monoclinic Al2GaIn4N7 in #8, Sn on the In site (site 1 of 4), 1 out of 8 by DFT-PBEsol → ΔE_sub 0.56 eV
tetragonal UPTe (100) surface in #139, d_slab = 6.0 Å by DFT-PBEsol → average distance from each atom to its closest neighbor 2.786 Å, film thickness (nucleus to nucleus) 5.503 Å, shortest interatomic contact 2.573 Å
zinc-blende ZnS in F-43m by DFT-HSE06 → calculated largest spacing between adjacent energy levels near the Fermi level 3.450 eV, calculated energy gap between occupied and unoccupied states 3.450 eV [experiment: band gap = 3.6 eV (sphalerite)]
tetragonal GaIn3Mg12 in #123, neutral In-on-Mg antisite (site 5 of 5), periodic cell with 32 atoms by TM → electronic density of states near the Fermi level (within about 0.4 eV) 0.406 states/eV per atom
monoclinic RuLi3O4 in #13 by DFT (LDA) → largest local spin magnetic moment μ_spin 1.602 μ_B
A15 IrNb3, Pd on the Nb site, 1 out of 24 by r²SCAN+rVV10+SOC → electronic density of states near the Fermi level (within about 0.4 eV) 0.691 states/eV per atom
trigonal Co2Cu2In3Sb3 in #156 by DFT-PBEsol → bulk modulus B 92 GPa
cubic Cu4RhTa in #216 by DFT-r2SCAN → electronic density of states near the Fermi level (within about 0.4 eV) 0.384 states/eV per atom, Hill shear modulus 88.43 GPa, Hill-averaged Young's modulus 233.5 GPa, second-order elastic constant C11 354.9 GPa, second-order elastic constant C12 147.6 GPa, second-order elastic constant C44 79.52 GPa
monoclinic Zr2HfSe3Te2S in #8 by DFT (LDA) (remark: doubtful: it includes the strain energy of another functional's geometry) → HfZr2Se3Te3–HfZr2Se3S3 mixing energy (Cm endmembers as reference) 9.562 meV per atom
Al3NiSc3Si2, slab model of the (10-10) surface, ≈11-Å-thick layer with the outermost Sc substituted by Ti, indices in the ordered crystal's lattice basis by DFT-r2SCAN → E_vac − E_F 3.91 eV
orthorhombic BiLa4Mg4Sb3O2 in #38 by DFT-HSE06 → cell volume per atom 23.5 Å3/atom
orthorhombic Rh5Cr (010) surface in #65, d_slab = 5.6 Å by DFT-PBEsol (remark: doubtful) → net magnetization 0.12 μB per atom
Ni7Al in I4/mmm by PBEsol+DMFT → highest long-lived on-site d-electron moment in the paramagnetic (PM) phase 0.281 μ_B, largest instantaneous d-electron local moment 1.041 μ_B, mass enhancement m*/m 1.956
monoclinic Sn3Pb4Se7 in #12 by DFT-HSE06 → calculated largest spacing between adjacent energy levels near the Fermi level 0.272 eV, calculated energy gap between occupied and unoccupied states 0.272 eV
gallium(III) antimonide, Ag on the Ga site, dopant: Ag, 6.25% by DFT-HSE06 → calculated largest spacing between adjacent energy levels near the Fermi level 0.488 eV, calculated energy gap between occupied and unoccupied states 0.000 eV [experiment: undoped GaSb (zincblende, F-43m): band gap = 0.81 eV (4 K)]
hexagonal CaBaS2 (11-20) surface in #194, d_slab = 4.2 Å by HISS → conduction band minimum below the vacuum level 1.38 eV